DFT results

| Formula | Symmetry | Case | Theory | Remark | Result | lab value |
|---|---|---|---|---|---|---|
| HfSi2C3 | Imm2 | - | PBE0-1/3 | - | computed E_g (direct) 2.441 eV | - |
| PbHg5Se2Te4 | Cm | at 2 GPa | HSE06 | - | computed E_g (direct) 0.630 eV | - |
| Zn4Mg3S5Se2 | R3m | - | HSE06 | - | computed E_g (direct) 3.004 eV | - |
| AlB2N3 | Imm2 | 2 GPa | PBEsol | - | computed E_g (direct) 3.111 eV | - |
| ordered BeHg0.5Zn0.5Te2 | Cm | - | HSE06 | - | computed E_g (direct) 1.980 eV | - |
| HgZn3Te4 | P-43m | - | B3LYP+SOC | - | computed E_g (direct) 1.123 eV | - |
| TiSiC2 | P-4m2 | under uniaxial strain of -1% in the [001] direction | evGW0@r2SCAN | - | computed E_g (direct) 1.007 eV | - |
| RhBaO6I | P312 | - | HISS+SOC | - | computed E_g (direct) 4.452 eV | - |
| GeZr2C3 | P3m1 | - | B3PW91 | - | computed E_g (direct) 1.864 eV | - |
| AlGa3O4F4 | P3m1 | - | DD-RSH-CAM | - | computed E_g (direct) 7.316 eV | - |
| ScGaAl2N4 | Cm | -1% uniaxial strain along [001] | LDA | - | computed E_g (direct) 3.371 eV | - |
| ScTiNO2 | I212121 | - | HLE17 | - | computed E_g (direct) 1.824 eV | - |
| B2Al4P5As | P3m1 | under biaxial strain of +1.5% in the (0001) plane | r2SCANh | - | computed E_g (direct) 1.462 eV; total energy per atom referenced to zero strain 4.882 meV/atom; mean in-plane stress (negative in compression) 2.954 GPa | - |
| HfZr4Se10 | P-3m1 | - | r2SCAN0 | - | computed E_g (direct) 2.704 eV | - |
| Bi2SrO6 | P-31m | under biaxial strain of +1.5% in the (10-10) plane | DD-RSH-CAM+SOC | - | computed E_g (direct) 4.388 eV | - |
| Al4In2P3As3 | P3m1 | - | HISS+SOC | - | computed E_g (direct) 1.952 eV | - |
| ordered Ge0.75Si0.25 | P3m1 | - | HSEsol | - | computed E_g (direct) 0.611 eV | - |
| SrCO3 | Ama2 | - | HSE06 | - | computed E_g (direct) 6.617 eV | - |
| Ga4AlN5 | I-4m2 | - | r2SCAN+rVV10 | - | computed E_g (direct) 2.545 eV | Al0.2Ga0.8N (alloy, P63mc): optical gap 3.88 eV (film, n-type, on sapphire, from transmission cut-off near 320 nm, nominal composition, optical transmission) |
| ordered Al2CS0.5Se0.5 | I-4 | - | TM | - | computed E_g (direct) 1.458 eV | - |
| In2CuAgTe4 | I-4 | 4 GPa | PBEsol | - | computed E_g (direct) 0.226 eV | - |
| ordered Ca2Ta0.5Nb0.5N3 | C2 | - | PBEsol | - | computed E_g (direct) 1.544 eV | - |
| LiRbTeBr6 | P312 | - | HISS | - | computed E_g (direct) 3.625 eV; G_H 4.88 GPa; Young's modulus (Voigt–Reuss–Hill average) 12.74 GPa; stiffness matrix element C11 21.35 GPa; stiffness matrix element C12 8.84 GPa; stiffness matrix element C13 7.35 GPa | - |
| InBa2PO6 | Fm-3m | biaxially strained by +2.25% in the (001) plane, cell otherwise fixed | r²SCAN | - | computed E_g (direct) 0.662 eV | - |
| TiSrF6 | R-3m | biaxially strained by -2.25% in the (0001) plane, cell otherwise fixed | GLLB-SC | - | computed E_g (direct) 7.502 eV | - |
| Ag3SO4F | P-43m | -3% strain along the [110] axis, no transverse cell relaxation | DD-RSH-CAM | - | computed E_g (direct) 6.002 eV | - |
| ordered Mg0.5Zn0.5I | P63/mmc | - | vdW-DF3-opt2 | - | computed E_g (direct) 2.223 eV | - |
| AlPSiS | P3m1 | - | PBEsol | - | computed E_g (direct) 1.969 eV | - |
| GaCuMg2Se4 | I-42m | under uniaxial strain of +1.6% in the [110] direction | LDA | - | computed E_g (direct) 0.845 eV | - |
| In4AlAs4Sb | R3m | +1.5% shear strain between [1-100] and [11-20] | evGW0@r2SCAN | doubtful: the result may have an error that comes from the set-up or the analysis | computed E_g (direct) 0.527 eV | - |
| ZnTe | P-3m1 | - | PBE0 | - | computed E_g (direct) 2.328 eV | ZnTe (F-43m): band gap 2.26 eV |
| RuAsSe | P21/c | - | HSE06 | - | computed E_g (direct) 1.691 eV | - |